First-principles data

DFT (PBE) gives a substitutional lead impurity at the lithium site (PbLi) in LiAgF₂ (I-42d) (on 1 of 8 sublattice sites) a substitution energy of 2.77 eV.

PBE+D3(BJ) gives SnPtS₂Se₂ (C2/m) an atomic volume of 21.2 Å³/atom.

rev-vdW-DF2 predicts that SiC (P-6m2) has an atomic volume of 13.8 Å³/atom. Measurements on SiC (24-layer polytype, R3m) find a volume of 10.37 Å³/atom (diffraction).

RPBE gives GeSn₂N₄ (P2₁/m) (remark: doubtful: it includes the strain energy of another functional's geometry) a formation enthalpy of 0.41 eV per atom.

PET-MAD-S 1.6 (machine-learned potential) gives an ordered In₀.₄Ga₀.₄Al₀.₂Sb(11-20) slab (R3m) (4.5 Å thick) a surface energy γ of 0.44 J m-2.

PBE+D3(BJ) predicts that a sheet of TiMoS4 (Pm) (2 layers) has a cleaving energy of 0.59 J m-2.

DFT-LDA gives the (11-20) surface of BaHfO2 (R3m) (3.7 Å film) (remark: doubtful) a calculated electronic band gap of 0.00 eV.

GFN1-xTB (tight binding) predicts that a neutral Si interstitial in beta-tin Si (I41/amd) (32-atom cell, from the pure elements) has a defect formation energy of 1.50 eV.

CHGNet 0.3.0 (machine-learned potential) predicts that cubic SrHfO₃ (Pm-3m) has a max. Γ phonon freq. (computed cell) of 797.9 cm⁻¹.

DFT-LDA gives a FeNiB₂(100) slab (Pmn2₁) (7.7 Å thick) (remark: doubtful) an electronic density of states near the Fermi level (within about 0.2 eV) of 0.513 states/eV per atom.

HSE06@PBE predicts that Zn₂CdS₃ (Cmc2₁) has a calculated electronic band gap of 2.84 eV.

DFT (PBEsol) predicts that a neutral hydrogen interstitial (Hᵢ) in beta-Ga₂Se₃ (30 atoms/cell) has a calculated largest Eg near the Fermi energy of 0.858 eV and a calculated energy gap between occupied and unoccupied states of 0.000 eV. As measured, undoped Ga2Se3 (β, Cc) has a band gap of 1.98 eV (300 K, indirect, optical absorption).

PET-MAD-S 1.6 (machine-learned potential) gives ReO3-type AlF₃ an atomic volume of 11.7 Å³/atom. Experimentally, AlF3 (R-3c) has a volume of 10.92 Å³/atom (diffraction).

DFT (PBE) predicts that N substituting for O (next to 3 Mg and 1 Zn) in MgZnO2 (P3m1) (1 in 18) has a unit cell dimension a of 3.320 Å, a unit-cell edge length c of 5.167 Å, an average distance from the dopant site to its 4 nearest neighbors of 2.029 Å and a relative change in mean atomic volume of 0.450 %.

revPBE+D3 predicts that a neutral Sn vacancy in Mg2SnGeO6 (R3) (40-atom cell) has a total magnetic moment per cell of 4 μ_B and a highest spin moment of any atom of 0.370 μ_B.

DFT-LDA gives a sheet of ZrSn2S6 (C2/m) (2 layers) a me* of 0.58 m0.

rigid-ion Morse (force field) predicts that the (001) facet of baddeleyite (ZrO₂) (5.3 Å thick) has a surface energy γ of 2.24 J m-2. As measured, ZrO2 (monoclinic, P21/c) has a mean surface energy of 3.4 J/m² (surface enthalpy, anhydrous surface, averaged over facets, calorimetry on nanoparticles).

DFT (PBEsol) predicts that a substitutional lithium impurity at the zinc site (LiZn) in ZnGeCSe (I2₁2₁2₁) (dopant: Li, 25%) has a unit cell dimension a of 4.916 Å, a unit cell dimension b of 5.187 Å, a unit-cell edge length c of 10.46 Å, an average distance from the dopant site to its 2 nearest neighbors of 2.166 Å and a relative change in mean atomic volume of 0.243 %.

r2SCAN meta-GGA gives a PbSn₄Se₅(100) slab (I4/mmm) (4.2 Å thick) a mean nearest-neighbour (NN) spacing of 2.771 Å, a distance between the top and bottom atomic planes of the slab of 2.265 Å and a shortest interatomic distance of 2.759 Å.

rSCAN predicts that a sheet of AlCl3 (C2/m) (2 layers) (remark: doubtful) has a me* of 1.14 m0.

DFT (PBEsol) gives CuPt-ordered InAs₀.₅Sb₀.₅ an atomic volume of 31.4 Å³/atom.

DFT (PBEsol) predicts that KAlTe₂ (I4/mcm) has a max. Γ phonon freq. (computed cell) of 335.8 cm⁻¹.

HSE06 hybrid DFT gives Si substituting for B in B2PN (P-4m2) (6.25% Si) (remark: doubtful) a total magnetic moment per cell of 0.000 μ_B and a highest spin moment of any atom of 0.000 μ_B.

PET-MAD-S 1.6 (machine-learned potential) gives a theta-TaN(11-20) slab (P-6m2) (4.4 Å thick) a surface energy γ of 3.37 J m-2.

DFT (PBE) predicts that a neutral Ge vacancy (site 1 of 2) in SnGe3O8 (Cmmm) (24-atom cell) has a total magnetic moment per cell of 3.969 μ_B and a highest spin moment of any atom of 0.567 μ_B.

LDA (VWN) predicts that the (110) surface of L10 FePt (P4/mmm) (7.6 Å film) (remark: doubtful: it includes the strain energy of another functional's geometry) has a surface energy γ of 2.79 J m-2.

DFT (PBEsol) predicts that ThGeO4 (I41/amd) has a formation enthalpy of -2.84 eV per atom.

r2SCAN0 predicts that In₂CS (P3m1) (+1% biaxial strain in the (0001) plane, indexed on the ordered cell) has a calculated largest Eg near the Fermi energy of 1.256 eV and a calculated energy gap between occupied and unoccupied states of 1.256 eV.

PBE+D3(BJ) gives a substitutional iodine impurity at the sulfur site (IS) in SbTaS₂Se₂ (P-6m2) (dopant: I, 25%) an electronic density of states near the Fermi level (within about 0.4 eV) of 0.554 states/eV per atom.

DFT (PBEsol) gives a Ni₂CuAl(110) slab (Pmm2) (4.2 Å thick) a mean nearest-neighbour (NN) spacing of 2.425 Å, a distance between the top and bottom atomic planes of the slab of 2.391 Å and a shortest interatomic distance of 2.377 Å.

DFT-LDA predicts that a sheet of SnF₄ (I4/mmm) (4 ML) has an E_vac − E_VBM of 10.97 eV.

DFT (PBEsol) predicts that ordered Zr₀.₂₅Ti₀.₇₅ (P6₃/mmc) has a calculated electronic band gap of 0.00 eV. Measurements on Zr0.25Ti0.75 (alloy, α (hcp), P63/mmc) find a band gap of 0 eV (a metal, no gap).